CH2ClI (space group Pna21) (at 2 GPa) was studied in PET-MAD-S 1.6+D3(BJ) (machine-learned potential), where its volume equals 16.8 Å³/atom. In the lab, CH2ClI (Pna21) at ambient pressure shows a volume of 20.71 Å³/atom (180 K, diffraction).